beta-quartz GeO2, under 6 GPa pressure by optB88-vdW => theoretical electronic band gap 3.30 eV; vs experiment: GeO2 (rutile, P42/mnm) at ambient pressure: band gap 4.68 eV
KGeI3 (R3m), on the lattice of TlGeI3 by mBJ => theoretical electronic band gap 1.28 eV
Ga6PAs3Sb2 (#156) by PBE => theoretical electronic band gap 0.00 eV
Fe2Ni5 (#12), +3% (001) biaxial strain by PBE => theoretical electronic band gap 0.00 eV
C (Fd-3m), at 2 GPa by SCC-DFTB (tight binding) => theoretical electronic band gap 6.96 eV; vs experiment: C (diamond, Fd-3m) at ambient pressure: band gap 5.4 eV (0 K)
h-ScN (#194) by GW (G₀W₀@PBE) => theoretical electronic band gap 1.55 eV; vs experiment: ScN (Fm-3m): band gap 0.9 eV
Li5HfP3 (#15), -2.4% (001) biaxial strain by PBE => theoretical electronic band gap 1.02 eV
YPt2PbP (#129) by LDA => theoretical electronic band gap 0.00 eV
Mo2SSe3, isolated sheet, biaxial strain ε∥ = -1.6% by LDA => theoretical electronic band gap 1.60 eV
CdZnS2 (P-4m2) by GW (G₀W₀@PBE) => theoretical electronic band gap 2.26 eV
TiSnSSe3, isolated sheet, uniaxial ε = +3% along the shortest lattice translation by LDA => theoretical electronic band gap 0.00 eV
NaSnP (#186), +2% (10-10) biaxial strain by GW (G₀W₀@PBE) => theoretical electronic band gap 0.91 eV; vs experiment: unstrained NaSnP (P63mc): band gap 0.95 eV (powder, diffuse reflectance)
SnZn3O4 (#12) by B3LYP => theoretical electronic band gap 1.95 eV
SOD-MgO by GW (G₀W₀@PBE) => theoretical electronic band gap 5.10 eV; vs experiment: MgO (Fm-3m): band gap 8.0 eV (probably optical gap)
HgZnS2 (#8), -1.5% axial strain in the [010] direction by SCAN => theoretical electronic band gap 0.71 eV
SnSe2, isolated sheet by WC => theoretical electronic band gap 0.77 eV